{"compound": "LaTiPt2Zn", "space_group": "I-4m2", "method": "r²SCAN+rVV10", "cell volume per atom [Å³ per atom]": 19.6}
{"compound": "Ba2CaPb3S6", "space_group": "#12", "method": "r²SCAN+rVV10+SOC", "cell volume per atom [Å³ per atom]": 27.9}
{"compound": "B2 VRu", "space_group": "Pm-3m", "observed": "volume 13.50 Å³/atom (diffraction)", "method": "DFT (LDA)", "cell volume per atom [Å³ per atom]": 12.9}
{"compound": "PbGe", "space_group": "#156", "method": "DFT-PBEsol", "cell volume per atom [Å³ per atom]": 31.5}